According to PET-OMat-S (machine-learned potential), a (110)-oriented surface of Mg3Sc4Ru [P4/mmm] (9.1-Å-thick slab) has a surface energy σ of 1.12 J/m^2.
According to DFT (PBEsol), the (10-11) surface of Sc6ReO12 [R-3] (11.7 Å film) has a magnetization M of 0.05 Bohr magnetons per atom.
At the DFT (r2SCAN) level, a neutral missing Ge atom in Sn2GeSiO8 [P2/m] (supercell size: 48 atoms, reference: pure elements) (remark: doubtful: it includes the strain energy of another functional's geometry) shows a ΔEf of 12.44 eV.
At the r²SCAN+SOC level, As substituting for Sn in Nb6MoSn [Pm-3] (1 in 4) shows a density of states within about 0.4 eV of the Fermi energy of 0.699 states/eV per atom.
At the BEEF-vdW level, A15 Fe shows a magnetization M of 2.46 Bohr magnetons per atom. Experiment gives Fe (Im-3m) a saturation moment per atom of 2.22 μB (bulk).
According to TASK, Y-site Lu in Y2FePt3Si4 [C222] (site fraction 1/6) has a density of states within about 0.4 eV of the Fermi energy of 0.341 states/eV per atom.
At the DFT (r2SCAN) level, Sb3As5Te6 [Pm] shows a mean separation ⟨d⟩ between antimony and its 3 closest neighbors of 2.837 Å.
At the DFT (r2SCAN) level, Mg-site Zn (site 1 of 2) in Mg3In2Ge3N8 [P-4] (site fraction 1/6) shows an energy of substitution of 1.56 eV.
At the DFT (PBEsol) level, a (100)-oriented surface of Li4OBr2 [I4/mmm] (3.9-Å-thick slab) shows an electron affinity (EA) of 1.85 eV.
At the r²SCAN+D3(BJ)-ATM level, O-site Ge (4-fold site) in BaZrO3 [I4/mcm] (site fraction 1/24) shows a computed max. energy gap near EF of 1.349 eV and a computed energy separation between the highest filled and lowest empty states of 0.889 eV. In the lab, undoped BaZrO3 (Pm-3m) shows a band gap of 4.97 eV (powder, 295 K, diffuse reflectance).
At the DFT (PBEsol) level, Ag2HgSiSe2Te2 [C2] shows a computed electronic band gap of 0.25 eV.
At the DFT (PBEsol) level, P substituting for S (next to 1 Hf and 2 V) in a sheet of Hf2VS4Te2 (1 in 12) shows a density of states within about 0.4 eV of the Fermi energy of 0.425 states/eV per atom, a degree of spin polarisation around EF of 46.08 %, a net spin magnetic moment per cell of 3.415 μ_B and a maximum site-projected spin moment of 1.241 μ_B.